First-principles data

Zn₂Al (P-3m1, no. 164)
functional: PBEsol
shear modulus: 29 GPa
modulus of elasticity in tension: 78 GPa

Rh₇CuGe₈ (Pm, no. 6)
functional: r²SCAN
E_f: -0.49 eV/atom

Zr₅C₄N (R-3m, no. 166)
functional: r²SCAN
cell volume per atom: 12.9 Å³/atom

Cd7I12 (P2/m)
functional: HSE06
computed band gap: 2.43 eV

HgCd3Te4 (I-42m), (102) surface
functional: the study of adsorption in HSE06 (starting from r2SCAN+rVV10's structures)
HSE06 adsorption energy of S: 0.87 eV
HSE06 adsorption energy difference ΔE_O* − ΔE_S*: 1.46 eV

V₃WO₁₀ (Pm, no. 6)
functional: r²SCAN
remark: the magnetic order is undecided
magnetization M: 0.00 μB/atom

(110) PdSiSe₃ surface (P4/m, no. 83), slab: large
functional: the study of adsorption in HSE06+D4 (starting from r2SCAN's structures)
E_ads of CO (HSE06+D4): -0.30 eV

(010) LiCu₃ZnSi₂S₇ surface (Cc, no. 9)
functional: r²SCAN
E_surf: 0.51 J m-2

Ti₃Fe₉Al₄ (P4/mmm, no. 123)
functional: r²SCAN
computed band gap: 0.00 eV

Bi2MgO4 (P42/mbc)
functional: a learned potential, on slabs that it relaxed and DFT didn't
average surface energy of the equilibrium crystal shape from slabs relaxed with a machine-learned potential rather than DFT: 0.62 J m-2
fractional contribution of the dominant facet family to the Wulff surface area, using MLFF-relaxed rather than DFT-relaxed slabs: 61 %
flatness of the Wulff construction from slabs optimized with a machine-learned interatomic potential and not with DFT: 1
equilibrium morphology elongation (slabs optimised with an ML potential, not with DFT): 1.62
sphericity Ψ of the Wulff construction from slabs optimized with a machine-learned interatomic potential and not with DFT: 0.88

O3-lithium cobaltate
functional: r²SCAN
shear modulus: 102 GPa
modulus of elasticity in tension: 254 GPa
lab value: shear modulus = 80 GPa (pulse-echo ultrasound), Young's modulus = 198 GPa (pulse-echo ultrasound)

BaCaSi (P4/nmm, no. 129)
functional: r²SCAN
cell volume per atom: 33.8 Å³/atom

BaCaMgH6 (R3)
functional: r²SCAN
ρ_calc: 2.43 g cm⁻³
ΔE vs. competing phases: 131 meV/atom
cohesion energy: 2.64 eV/atom

TlAg₁₅Mg₈Ge₈Se₃₂ (P-4, no. 81)
functional: HSE06
E_f: -0.57 eV/atom

Ti₂MoCo₆Ni₃ (R3m, no. 160)
functional: r²SCAN
computed band gap: 0.00 eV

Ti₂NbMo₂ReRu (Pnma, no. 62)
functional: r²SCAN
magnetization M: 0.00 μB/atom